Calculated properties

## RbCuO in I4/mmm
DD-r2SCANH with spin-orbit coupling results
excess of the least direct gap over the band gap by DD-r2SCANH: 0.00 eV

## Ca5MgSe in R3m
r2SCAN meta-GGA results
largest atomic moment: 0.08 μB
magnetisation: 0.02 T
size of the spin polarisation at Fermi level: 15 %
lead of parallel spins over the best other order: 22 meV per magnetic atom

## Yb2InSn2 in P4bm
r2SCAN meta-GGA results
formation energy: -0.62 eV/atom

## L12 Pt3Sn in Pm-3m
r2SCAN meta-GGA results
spin polarisation of the current, negative for the minority spin: 0.0 %
lowest plasma frequency of any direction: 2.36 eV
highest plasma frequency of any direction: 2.36 eV
resistivity times mean free path: 31.9 10⁻¹⁶ Ω m²
resistivity times mean free path, along the best axis: 31.9 10⁻¹⁶ Ω m²
resistivity times mean free path, along the worst axis: 31.9 10⁻¹⁶ Ω m²

## Pb2TiGeO6 in I4mm
HSE06 hybrid DFT results
formation energy: -1.88 eV/atom

## BaMgGa in P4/nmm
r2SCAN meta-GGA results
net magnetic moment: 0.00 μB/atom

## KPtP in P-6m2
r2SCAN meta-GGA results
formation energy: -0.63 eV/atom

## BaCaGa4O8 in Imm2
r2SCAN meta-GGA results
formation energy: -2.47 eV/atom

## BaB2C5 in C2
r2SCAN meta-GGA results
density: 3.41 g/cm³
energy above competing phases: 9 meV/atom
cohesive energy: 6.83 eV/atom

## KLiBeF4 in R3
r2SCAN+rVV10 results
volume: 14.0 Å³/atom

## demicheleite-(Cl) (BiSCl) in Pnma
r2SCAN+rVV10 results
volume: 26.4 Å³/atom
expt.: volume 25.79 Å³/atom (diffraction)

## Br4Cl3F in Amm2
r2SCAN+rVV10 with independent particles and HSE06's gap, at 589 nm results
birefringence at 589 nm, if that lies below the direct gap: 1.379
refractive index at 589 nm, if that lies below the direct gap: 2.38

## NbW3 in Fm-3m
DFT (PBEsol) results
rise of pressure for each kelvin at fixed volume and 300 K by PBEsol: 3.93 MPa/K
absolute value of the mean linear thermal expansion at 300 K by PBEsol: 4.6 10⁻⁶/K

## CsSbF6 in R-3
r2SCAN, of the electrons alone, at long wavelengths results
birefringence: 0.013
refractive index: 1.449
expt.: refractive index 1.4 (powder, at 589 nm, in the basal plane, grain immersion in white light)

## CuBO2 in Cc
HSE06 hybrid DFT results
calculated least direct gap: 3.31 eV
density: 3.44 g/cm³
energy above competing phases: 110 meV/atom

## 1T-Nb2CS2 in P-3m1
DFT (PBEsol) results
coherence length without defects: 478 nm
product of λ and the phonons' mean square energy: 512 meV²
spread of the superconducting gap over the Fermi surface: 45 %
London penetration depth without defects: 64 nm
logarithmic mean energy of the phonons that couple: 23.9 meV